Simulation summary

[DFT-PBEsol] tetragonal In2Ba3O6 (space group I4/mmm): volume per atom = 17.1 Å^3/atom; vs measured: volume 17.29 Å³/atom (diffraction)
[DFT-PBEsol] orthorhombic Co4PdLa (space group Cmmm): net magnetization = 0.96 μ_B/atom
[DFT-PBEsol] SrCdO2 (space group R-3m): heat of formation = -1.94 eV per atom
[TM] RbCsPtC2 (space group P3m1): me* = 0.35 m0
[r2SCAN+rVV10] trigonal PtSn2SSe5 (space group P3m1), 4 GPa: volume per atom = 21.9 Å^3/atom
[DFT (LDA)] cubic CuAu (space group P213): electronic DOS in a window of about ±0.2 eV centered on the Fermi energy = 0.355 states/eV per atom
[DFT-r2SCAN] rhombohedral ordered In0.2Al0.8P (space group R3m), +1% biaxial (0001) strain at constant perpendicular cell length: computed electronic band gap = 1.52 eV
[M05-2X] trigonal Hg7MgSSe7 (space group P3m1): computed direct band gap = 2.521 eV